Crystal  Space group  Case  Functional  Remark  Result  experiment
TiSn₃S₆Se₂  P3m1  -  r2SCAN+D3(BJ)  -  lattice parameter a 3.648 Å; unit-cell parameter c 23.93 Å  -
ZrIr₃B₄  P6₃/m  substitutional C impurity at the B site (CB) (6-fold site), 1 in 16  r²SCAN  -  lattice parameter a 7.583 Å; unit-cell parameter c 3.536 Å; average distance from the impurity site to the 6 nearest atoms 2.204 Å; relative variation of the volume per atom 0.079 %  -
Mg₂Zn₅O₇  R-3m  substitutional Al impurity at the Zn site (AlZn) (site 2 of 3), 20% Al  r²SCAN  -  lattice parameter a 2.956 Å; unit-cell parameter c 57.72 Å; average distance from the impurity site to the 6 nearest atoms 1.990 Å; relative variation of the volume per atom 8.031 %  -
BaNiO₂  Cmcm  substitutional Ir impurity at the Ni site (IrNi), 1 in 8  HSE  -  lattice parameter a 5.752 Å; lattice parameter b 9.161 Å; unit-cell parameter c 4.846 Å; average distance from the impurity site to the 4 nearest atoms 2.032 Å; relative variation of the volume per atom 1.347 %  -
ScZrN₂  P4/mmm  substitutional W impurity at the Sc site (WSc), 10% W  r²SCAN  -  lattice parameter a 3.205 Å; unit-cell parameter c 4.520 Å; average distance from the impurity site to the 6 nearest atoms 2.283 Å; relative variation of the volume per atom -0.735 %  -
Hf₃Ti₃Ge₂Si  P31m  -  r²SCAN  -  lattice parameter a 6.999 Å; unit-cell parameter c 3.709 Å  -
Mg2Rh4SnGe  P4/mmm  -  r²SCAN  -  lattice parameter a 4.338 Å; unit-cell parameter c 6.246 Å  -
Ru₂PtGa₃  P4/mmm  substitutional Mn impurity at the Ru site (MnRu), 1 in 8  r²SCAN  -  lattice parameter a 3.061 Å; unit-cell parameter c 8.925 Å; average distance from the impurity site to the 8 nearest atoms 2.669 Å; relative variation of the volume per atom 0.693 %  -
GaAlB₂N₄  P3m1  -  r²SCAN  -  lattice parameter a 2.861 Å; unit-cell parameter c 18.92 Å  -
Cr₈N  P4₂/mnm  -  r²SCAN  -  lattice parameter a 8.280 Å; unit-cell parameter c 2.838 Å  -
InGa5N5Sb  P3m1  P substituting for N (site 3 of 5), 1 in 15  r²SCAN  -  lattice parameter a 3.307 Å; unit-cell parameter c 18.78 Å; average distance from the impurity site to the 4 nearest atoms 2.412 Å; relative variation of the volume per atom -0.498 %  -
CuBiSe₂  Pnma  substitutional Te impurity at the Se site (TeSe) (4-fold site), 1 in 16  r²SCAN  -  lattice parameter a 6.572 Å; lattice parameter b 4.120 Å; unit-cell parameter c 15.03 Å; average distance from the impurity site to the 2 nearest atoms 2.571 Å; relative variation of the volume per atom 1.223 %  -
MgHgSe2  Pna21  -  r²SCAN  -  lattice parameter a 7.440 Å; lattice parameter b 8.546 Å; unit-cell parameter c 7.010 Å  -
NbS2  -  V substituting for Nb in a sheet, 1 in 12  GGA-PBEsol  -  lattice parameter a 3.313 Å; separation of the outermost nuclei along the surface normal 3.091 Å; average distance from the impurity site to the 6 nearest atoms 2.376 Å; change in the in-plane area per atom -0.674 %  -
TaNb₂Rh₃  P4/mmm  -  r²SCAN  -  lattice parameter a 2.855 Å; unit-cell parameter c 11.50 Å  -
pseudowollastonite-type SrSiO₃  -  substitutional S impurity at the O site (SO) (site 4 of 5), 1 in 18  r²SCAN  -  lattice parameter a 12.74 Å; lattice parameter b 7.228 Å; unit-cell parameter c 11.11 Å; mean nearest-neighbor distance dNN of the dopant site 2.037 Å; relative variation of the volume per atom 4.934 %  -
Tl₃Cd₂I₇  Pbam  -  GGA-PBEsol  -  lattice parameter a 13.31 Å; lattice parameter b 14.74 Å; unit-cell parameter c 4.503 Å; theoretical density 6.486 g/cc; mean NN distance 3.034 Å; shortest interatomic distance d_min 2.769 Å  -
IrNi₃Si₂  Pmc2₁  substitutional Cu impurity at the Ni site (CuNi) (next to 8 Ni and 5 Si), 1 in 12  r²SCAN  -  lattice parameter a 3.648 Å; lattice parameter b 6.907 Å; unit-cell parameter c 5.543 Å; average distance from the impurity site to the 13 nearest atoms 2.650 Å; relative variation of the volume per atom 0.688 %  -
Fe₆PtNi₂  C2/m  substitutional Al impurity at the Pt site (AlPt), 1 in 4  GGA-PBEsol  doubtful: the cells may differ in a second way, such as a distortion that only some of them made, so their differences needn't come from the stated change  lattice parameter a 12.02 Å; lattice parameter b 3.969 Å; unit-cell parameter c 4.761 Å; average distance from the impurity site to the 12 nearest atoms 2.575 Å; relative variation of the volume per atom -0.775 %  -
CrSnS2  P-1  -  GGA-PBEsol  -  lattice parameter a 3.304 Å; lattice parameter b 3.304 Å; unit-cell parameter c 8.369 Å  -
LaTa₂Ge₂C  P4/mmm  -  r²SCAN  -  lattice parameter a 4.312 Å; unit-cell parameter c 5.870 Å; theoretical density 10.01 g/cc; mean NN distance 2.404 Å; average distance from Ge to its 5 nearest neighbors 2.689 Å  -
LuSF  R-3m  -  HSE  -  lattice parameter a 3.932 Å; unit-cell parameter c 24.94 Å; theoretical density 6.745 g/cc; mean NN distance 2.492 Å; shortest interatomic distance d_min 2.298 Å  a = 3.975, c = 24.629 Å (diffraction); LuSF (hexagonal β, P63/mmc): density 6.73 g/cm³ (X-ray density)
RhCo₅Ni₄  P1  -  r²SCAN  -  lattice parameter a 4.315 Å; lattice parameter b 4.998 Å; unit-cell parameter c 5.608 Å  -
Ti₂Sn  P6₃/mmc  -  r²SCAN  -  lattice parameter a 4.731 Å; unit-cell parameter c 5.618 Å  a = 4.653, c = 5.7 Å (diffraction)